Calculations on SiGe5N8 in Pm with GGA-PBEsol (remark: doubtful: it includes the strain energy of another functional's geometry) yield a formation energy from the elements of -0.42 eV/atom.

Calculations on CdBaF4 in P4/mmm, no. 123 with GGA-PBE yield a V/N of 16.8 Å³ per atom.

With optB88-vdW, we obtain for CrMgO4 in Cmcm, no. 63 (-2% uniaxial strain parallel to [001]) a directional harmonic mean hole mass ⟨1/mh*⟩⁻¹ of 2.005 m_e.

With GGA-PBE, we obtain for TiPt2NiSi4 in Pm (+0.75% uniaxial strain along [010]) a distance from platinum to the furthest atom in its first coordination sphere of 2.976 angstrom and a mean transverse normal strain of -0.259 %.

Calculations on ordered Ba0.5Sr0.5ZrO3 in Pmm2, no. 25 with GGA-PBEsol yield a lowest zone-center optical phonon frequency (negative if imaginary) of 49.89 cm⁻¹, an orientationally averaged electronic relative permittivity εr,∞ of 4.761 and a n_avg (long-wavelength limit, mean over directions) of 2.182.

Calculations on IrO2 in Fm-3m (on the lattice of HfO2) with SevenNet-0 (machine-learned potential) yield a compression modulus of 207 GPa.

With r2SCAN+D3(BJ), we obtain for Sb2PI in P3m1, no. 156 a unit-cell parameter a of 3.958 angstrom, a c of 25.18 angstrom, a mass density of 5.854 g cm⁻³, a mean NN distance of 2.873 angstrom, a shortest bond length from Sb to its first coordination sphere of 2.645 angstrom and a distance from antimony to the furthest atom in its first coordination sphere of 3.287 angstrom.

With CHGNet 0.3.0 (machine-learned potential), we obtain for Mg7Li in P-6m2, no. 187 ((0001) in-plane biaxial strain of -0.5%) (remark: without LO-TO splitting) a top zone-centre optical mode of 205 cm⁻¹.

Calculations on InLuN2 in P3m1, no. 156 with PET-OMAD-S (machine-learned potential) yield a V/N of 15.8 Å³ per atom.

With GGA-PBEsol, we obtain for ordered In0.125Ga0.375Al0.5N in Cm, no. 8 an electron band mass of 0.23 m_e.

With HSE06@PBE, we obtain for Si2GeO6 in C222, no. 21 ((100) in-plane biaxial strain of +2%) a computed VBM–CBM gap of 6.32 eV.

With PET-OMAD-S (machine-learned potential), we obtain for HfTa2Nb2N5 in I4/mmm a formation energy from the elements of -1.32 eV/atom.

Calculations on GeCO4 in C2 (at 5 GPa) with GGA-PBE yield a unit-cell parameter a of 8.680 angstrom, a cell length b of 5.270 angstrom, a c of 6.533 angstrom, a mass density of 3.304 g cm⁻³, a mean NN distance of 1.466 angstrom and a shortest bond length from Ge to its first coordination sphere of 1.746 angstrom.

With MACE-MPA-0 (machine-learned potential), we obtain for rock-salt LaAs in Fm-3m (remark: without LO-TO splitting) a top zone-centre optical mode of 121 cm⁻¹.

Calculations on ordered MoS0.5SeTe0.5 in P3m1, no. 156 ((0001) in-plane biaxial strain of +0.5%) with LDA yield an electron band mass of 0.67 m_e.

Calculations on InAlP2 in R3m (+2% biaxial strain in the (0001) plane) with HSE03 yield a computed VBM–CBM gap of 1.75 eV. Measurements on In0.5Al0.5P (zincblende random alloy, F-43m) find a smallest direct gap of 2.6 eV (film, low-temperature optical absorption).

Calculations on ordered PbHgSe0.5Te1.5 in Cm, no. 8 (+1.2% uniaxial strain parallel to [010]) with SevenNet-0 (machine-learned potential) yield an energy relative to the unstrained structure of 0.315 meV/atom and a uniaxial tensile stress (negative in compression) of 0.230 GPa.

Calculations on WZrC2 in P-6m2, no. 187 (+2.4% equibiaxial strain in (0001), other strain components zero) with LDA yield a DOS within ~0.2 eV of EF of 0.661 states/eV per atom and an average Fermi velocity of 2.919 10⁵ m/s.

With optB88-vdW, we obtain for calcite-type ScBO3 in R-3c, no. 167 a computed Eg (direct) of 4.221 eV.

With HSE, we obtain for ordered CdSe0.5Te0.5 in P3m1, no. 156 a computed VBM–CBM gap of 0.70 eV.

With GGA-PBEsol, we obtain for TiSi2C2Sn in P3m1, no. 156 (P = 4 GPa) a unit-cell parameter a of 3.063 angstrom, a c of 10.16 angstrom, a mass density of 4.963 g cm⁻³, a mean NN distance of 2.048 angstrom, a shortest bond length from C to its first coordination sphere of 1.862 angstrom and a distance from carbon to the furthest atom in its first coordination sphere of 1.890 angstrom.

Calculations on SnIn2Li in Fm-3m, no. 225 with MACE-MPA-0 (machine-learned potential) yield a formation energy from the elements of -0.09 eV/atom.

With revTPSS, we obtain for ordered Al0.2Ga0.8As in I-4, no. 82 a directional harmonic mean hole mass ⟨1/mh*⟩⁻¹ of 0.130 m_e.

Calculations on a free-standing 2D crystal of GeBiSbTe4 with GLLB-SC yield a computed VBM–CBM gap of 0.76 eV.

With GGA-PBE, we obtain for Zr2CN in P4/mmm, no. 123 ((001) in-plane biaxial strain of -2.4%) a unit-cell parameter a of 3.213 angstrom, a c of 4.700 angstrom, a mass density of 7.136 g cm⁻³, a mean NN distance of 2.272 angstrom, a shortest bond length from N to its first coordination sphere of 2.272 angstrom and a distance from nitrogen to the furthest atom in its first coordination sphere of 2.350 angstrom.

Calculations on Sn4Cu3Au in Pmma, no. 51 ((001) in-plane biaxial strain of -2%) with GGA-PBEsol yield a DOS within ~0.4 eV of EF of 0.331 states/eV per atom, an energy relative to the unstrained structure of 6.639 meV/atom and a half-trace of the in-plane stress tensor (compression negative) of -2.350 GPa.

With GGA-PBEsol, we obtain for AgNb in P4/mmm, no. 123 ((001) in-plane biaxial strain of +3%) a perpendicular strain ε⊥ along the (001) normal of -4.055 %.

Calculations on SnZr3O8 in Immm, no. 71 with r2SCAN+D3(BJ) yield a formation energy from the elements of -3.24 eV/atom.

With GGA-PBE, we obtain for AlAg in Pmmn, no. 59 ((010) in-plane biaxial strain of +1.2%) a unit-cell parameter a of 3.136 angstrom, a cell length b of 3.869 angstrom, a c of 5.596 angstrom, a mass density of 6.595 g cm⁻³, a mean NN distance of 2.742 angstrom and a shortest bond length from Ag to its first coordination sphere of 2.742 angstrom.

Calculations on CaB6 in Pm-3m, no. 221 with GGA-PBE (remark: doubtful: differences from other cells or methods may come from unequal k-meshes, smearings or other settings; without LO-TO splitting) yield a top zone-centre optical mode of 1259 cm⁻¹. Experimentally, CaB6 (Pm-3m) has a highest zone-centre phonon of 1291 cm⁻¹ (13 K, Raman scattering).

Calculations on rock salt YP with GGA-PBEsol yield a DOS within ~0.2 eV of EF of 0.115 states/eV per atom.

Calculations on AgCu2Al in R3m (on the lattice of CoCu2Al) with GGA-PBEsol yield a mean NN distance of 2.450 angstrom and an average nearest-neighbor distance at the 12-coordinate Ag site of 2.607 angstrom.